Calculated properties

Formula; Symmetry; Functional; Remark; Volume [Å3/atom]; lab value
In₈CuCoPd₂; I4/mmm, tetragonal; PET-OMat-S (machine-learned potential); -; 22; -
Ga₃AlAg₄Te₈; P1, triclinic; PET-OMat-S (machine-learned potential); -; 31; -
Al₄Cu₃Pt; Im3̄m, cubic; rVV10; -; 14; -
VMoW₂O₈; Cmmm, orthorhombic; PET-OMat-S (machine-learned potential); doubtful: it relaxed to a cell whose proportions differ from the given one's by over 8%; 12; -
Zr₂Cu₄Te₅S; Cm, monoclinic; PET-OMAD-S (machine-learned potential); -; 23; -
Al₃CuRu₂; P4/nmm, tetragonal; SevenNet-l3i5 (machine-learned potential); -; 13; -
FeGaBa₄Se₂; Pm, monoclinic; r²SCAN; -; 37; -
VTe₂; R3m, rhombohedral; rev-vdW-DF2; -; 25; VTe2 (C2/m): volume 24.47 Å³/atom (diffraction)
TlFeSe2; C2/m; SevenNet-l3i5 (machine-learned potential); "not the ground state; doubtful: it relaxed to a cell whose proportions differ from the given one's by over 8%"; 27; volume 25.75 Å³/atom (diffraction)
Pt₂HfSi₂; I4/mmm, tetragonal; r²SCAN; -; 16; -
KScSe2; R3m; GGA-PBEsol; -; 25; -
Ru₃TaSi₂; P4/mmm, tetragonal; r²SCAN; -; 13; -
GaBN₂; P3m1, trigonal; r²SCAN; -; 9; -
Pt2AgS3; P-3m1; r²SCAN; -; 19; -
Y8ON3; C222; SevenNet-0 (machine-learned potential); -; 21; -
VTi₃O₈; Immm, orthorhombic; SevenNet-l3i5 (machine-learned potential); -; 11; -